DFT results

Task: estimate the PBEsol result for Sc2CuIn3 [#156].
Answer: average DOS within approximately ±0.2 eV of the Fermi level 0.284 states/eV per atom, polycrystalline shear modulus in the Voigt-Reuss-Hill approximation 43.07 GPa, Hill Young's modulus E_H 108.8 GPa, elastic modulus C11 144.9 GPa, elastic modulus C12 70.36 GPa and elastic modulus C13 43.29 GPa

Task: estimate the r2SCAN result for TiMn5Ge2 [P-4m2] (at 12 GPa) (remark: doubtful).
Answer: average DOS within approximately ±0.2 eV of the Fermi level 0.715 states/eV per atom, spin polarization near E_F 3.65 % and maximum site-projected spin moment 1.902 Bohr magnetons

Task: estimate the PBEsol result for Nb2GaC MAX phase [#194] (uniaxial [11-20] strain of +0.8%).
Answer: average DOS within approximately ±0.2 eV of the Fermi level 0.431 states/eV per atom, energy difference ΔE with respect to the unstrained lattice 0.735 meV/atom and uniaxial stress σ (positive in tension) 2.086 GPa

Task: estimate the HSE06 result for MnGa4 [#229] ((110) plane strained biaxially by -1%) (remark: not the ground state).
Answer: average DOS within approximately ±0.2 eV of the Fermi level 0.215 states/eV per atom, spin polarization near E_F 66.64 % and maximum site-projected spin moment 1.538 Bohr magnetons
In the lab, MnGa4 (Im-3m) shows an ordered moment of 0.8 μB (for Mn, at 1.5 K, by neutron powder diffraction, on a polycrystal).